Pd2TcZr3 (P4/mmm, tetragonal)
functional: r²SCAN
formation energy: -0.61 eV per atom

BaCu8Mg2O26V6 (Pm, monoclinic)
functional: r²SCAN+U
formation energy: -1.94 eV per atom

Pd3Si5Sm2 (Ibam, orthorhombic)
functional: r²SCAN
formation energy: -0.86 eV per atom

O3ScTi (R-3, rhombohedral)
functional: r²SCAN+U
formation energy: -3.51 eV per atom

rhombohedral BiFeO3 (R3c, rhombohedral)
functional: r²SCAN
formation energy: -1.48 eV per atom

Sr2Mg16In (Cm)
functional: r²SCAN
formation energy: -0.09 eV per atom

Pm2Se5 (Cmcm, orthorhombic)
functional: r²SCAN+rVV10
formation energy: -1.61 eV per atom

LiTlIn2 (Fm-3m)
functional: r²SCAN+rVV10
formation energy: -0.04 eV per atom

O5PTa (Pnma, orthorhombic)
functional: r²SCAN
formation energy: -2.81 eV per atom

Heusler Co2MnSi (Fm-3m, cubic)
functional: r²SCAN
formation energy: -0.49 eV per atom
experimental value: formation enthalpy = -169.6 kJ/mol, or -0.4394 eV/atom (powder, 298 K, high-temperature direct synthesis calorimetry)

BaO3Pt (Pm-3m, cubic)
functional: r²SCAN
formation energy: -1.52 eV per atom

Au2Er7Te2 (C2/m, monoclinic)
functional: r²SCAN+rVV10
formation energy: -0.97 eV per atom

AgIn5S4Se4 (P-42m, tetragonal)
functional: r²SCAN+rVV10
formation energy: -0.64 eV per atom

Ti3W13 (Amm2, orthorhombic)
functional: r²SCAN
formation energy: -0.05 eV per atom

CoO3Ti (R-3, rhombohedral)
functional: r²SCAN+U
formation energy: -2.51 eV per atom
experimental value: formation enthalpy = -1207.5 kJ/mol (trigonal, 298 K)

ErZn2 (Imma)
functional: r²SCAN
formation energy: -0.46 eV per atom

chalcopyrite BeSnAs2 (I-42d)
functional: r²SCAN
formation energy: -0.25 eV per atom

Ca4Ni3C5 (C2/m)
functional: r²SCAN
formation energy: -0.26 eV per atom

K3In4Bi4 (Immm)
functional: r²SCAN+rVV10
formation energy: -0.31 eV per atom

Ca2Cu17 (R-3m)
functional: r²SCAN
formation energy: -0.06 eV per atom

Cu3NaO2 (Ibam, orthorhombic)
functional: HSE
formation energy: -0.74 eV per atom

InNaTe4Zn2 (I-42m, tetragonal)
functional: r²SCAN
formation energy: -0.61 eV per atom

AcPtAl (P213)
functional: r²SCAN
formation energy: -1.11 eV per atom

FLaPo (P63/mmc, hexagonal)
functional: r²SCAN
formation energy: -2.88 eV per atom

Ag3SbSe4 (I-42m, tetragonal)
functional: r²SCAN+rVV10
formation energy: -0.12 eV per atom

BTa2 (I4/mcm, tetragonal)
functional: r²SCAN
formation energy: -0.59 eV per atom

CdCu2S3SeSi (Cm, monoclinic)
functional: r²SCAN+rVV10
formation energy: -0.59 eV per atom

NbTcZr (P4/nmm, tetragonal)
functional: r²SCAN
formation energy: -0.30 eV per atom

huntite-type Al3B4DyO12
functional: r²SCAN
formation energy: -3.09 eV per atom

CScTa (Pmmn, orthorhombic)
functional: r²SCAN
formation energy: -0.63 eV per atom

CrB-type BV (Cmcm, orthorhombic)
functional: r²SCAN
formation energy: -0.92 eV per atom
experimental value: formation enthalpy = -138.49 kJ/mol (298 K)

HfZrTi2As2 (I4mm)
functional: r²SCAN
formation energy: -1.04 eV per atom